Computed values

ZrNiGe(001) slab (Pnma, orthorhombic), film 10.9 angstroms in thickness | PBEsol | mean density of states in a window of roughly ±0.2 eV centred on EF: 0.688 states/eV per atom
TaNi5 (C2/m, monoclinic) | EAM (force field) | G_VRH: 86.10 GPa | polycrystalline Young's modulus (Hill): 226.1 GPa | Poisson's ratio (Voigt–Reuss–Hill average): 0.313 | aggregate compressional wave velocity VP: 5.278 km/s | shear sound speed (polycrystalline): 2.755 km/s | Debye temperature from elastic wave velocities: 405.7 K
Au5Ag2In3(001) slab (C2/c, monoclinic), film 5.2 angstroms in thickness | HSE06 (remark: doubtful) | mean density of states in a window of roughly ±0.2 eV centred on EF: 0.274 states/eV per atom
Na4NpO5 (I4/m, tetragonal) | PBEsol | cell parameter a: 7.532 Å | lattice constant c: 4.584 Å | ρ: 5.224 g cm⁻³ | nearest-neighbor distance averaged over all atoms: 2.160 Å | average nearest-neighbor distance around Na (CN = 6): 2.437 Å; vs experiment: a = 7.515, c = 4.597 Å (β)
Sc6GeS5 (C2/m, monoclinic), P on the S site (P_S) (site 3 of 3), substituted fraction x = 1/20 | BEEF-vdW | mean density of states in a window of roughly ±0.4 eV centred on EF: 0.465 states/eV per atom
HfVS2Se2 (Cm, monoclinic), 2D sheet, 1 ML | r2SCAN+D3(BJ) | total magnetic moment per atom: 0.19 μB per atom
Zr2Rh2In(100) slab (P4/mbm, tetragonal), film 11.2 angstroms in thickness | PBEsol | calculated VBM–CBM gap: 0.00 eV
CdZnSiGeAs4 (I-4) | LDA | bulk modulus K: 71 GPa
Fe3Sn (Pm-3m) | TM | mean density of states in a window of roughly ±0.2 eV centred on EF: 0.683 states/eV per atom | mean Fermi speed: 3.224 10⁵ m/s | spin polarization near EF: -12.23 % | largest local magnetic moment (spin contribution): 2.360 μ_B; vs experiment: Fe3Sn (P63/mmc): ordered moment 2.27 μB (single crystal, for Fe, 2 K, SQUID saturation magnetisation per Fe)
A15 Ta3Au (Pm-3n, cubic), Mn on the Au site (Mn_Au), substituted fraction x = 1/8 | r2SCAN | energy of substitution: -0.14 eV
Ba8Rh3Ag (R-3m), neutral Ag-on-Rh antisite, 24-atom cell | r2SCAN | average displacement of first-nearest-neighbor atoms away from the defect site: 0.201 Å | largest host-atom relaxation distance: 0.224 Å
CsCaHF2 (P4/mmm, tetragonal), Bi on the Ca site (Bi_Ca), substituted fraction x = 1/6 | HSE06 | calculated energy gap between occupied and unoccupied states: 1.696 eV | total spin moment per cell: 1 μ_B | largest local magnetic moment (spin contribution): 0.191 μ_B
alpha-titanium(III) oxide(11-20) slab, film 10.1 angstroms in thickness | MVS (remark: doubtful: the gap is so narrow that the bands may be crossed or inverted) | calculated lowest direct band-gap energy E_dir: 0.192 eV
ZrCu3(0001) slab (P6_3/mmc, hexagonal), film 4.2 angstroms in thickness | r2SCAN (remark: doubtful) | mean density of states in a window of roughly ±0.2 eV centred on EF: 0.919 states/eV per atom
Ba8Sb3AsH4 (I4mm, tetragonal) | mBEEF | directionally averaged hole effective mass (harmonic mean): 0.439 m₀
Sn2GeS3Se3 (P3m1, trigonal) | r2SCAN+D3(BJ) | cell parameter a: 3.666 Å | lattice constant c: 18.18 Å
Ge2Se3 (R-3m, rhombohedral) | SCAN | mean density of states in a window of roughly ±0.4 eV centred on EF: 0.425 states/eV per atom
LaCu7O12 (Im-3), neutral O vacancy, 40-atom cell, from the pure elements | r2SCAN | defect formation energy: 1.19 eV
Sc4Ir2Si, (0001)-cut slab, thickness ≈ 15 Å, indices referred to the ordered cell, Y substituted for the outermost Sc | LDA | mean density of states in a window of roughly ±0.2 eV centred on EF: 0.504 states/eV per atom
KBr2(010) slab (C2/m, monoclinic), film 7.4 angstroms in thickness | HSE06 | calculated lowest direct band-gap energy E_dir: 3.205 eV
In2Al2S3Se, 2D sheet | TPSS | conduction band minimum below the vacuum level: 3.96 eV
Mg3Cd2HgS6 (Cm, monoclinic) | r2SCAN | cell parameter a: 13.54 Å | length of lattice vector b: 4.093 Å | lattice constant c: 11.52 Å
antifluorite magnesium germanide(110) slab, film 13.5 angstroms in thickness | HISS | conduction band minimum below the vacuum level: 3.24 eV
NbAu(110) slab (P4/mmm, tetragonal), film 6.0 angstroms in thickness | PET-OMat-S (machine-learned potential) | surface energy σ: 1.74 J m-2